ZnSc4Ga2SnS12 (No. 4); derived from HSE06, and from the study of doping limits (r²SCAN, against HSE06's band edges); span between the two doping limits 0.32 eV
RhPbBi(110) slab (No. 69); DFT (r2SCAN); work function 3.9 eV
Pd2HfGa (P63/mmc), (10-13) surface; DFT (PBEsol); work function 4.2 eV
LiCuO2(101) slab (No. 14); r²SCAN+U+rVV10; surface energy 1.2 J/m²
K2Ba5Mg3H18 (R-3m); DFT (r2SCAN); density 3.27 g/cm³; energy above competing phases 52 meV/atom; cohesive energy 2.58 eV/atom
Ir (No. 223); DFT (r2SCAN); energy of formation 0.6 eV per atom
Ca4Fe14O25 (No. 155); r²SCAN+U; density 4.49 g/cm³; energy above competing phases 63 meV/atom
Rb8Ce2GdTaS12 (No. 5); r²SCAN+rVV10; shear modulus 20 GPa; Young's modulus 51 GPa
Fe2AlB2 (I41/amd); DFT (r2SCAN); volume 9 Å³ per atom [observed: Fe2AlB2 (Cmmm): volume = 9.28 Å³/atom (diffraction)]
Ba2HfTaO6 (No. 164); DFT (r2SCAN); volume 14 Å³ per atom
Be2InSi2N5(100) slab (No. 5); DFT (r2SCAN); surface energy 2.5 J/m²
Th16Au17In15 (No. 217); DFT (r2SCAN); shear modulus 35 GPa; Young's modulus 93 GPa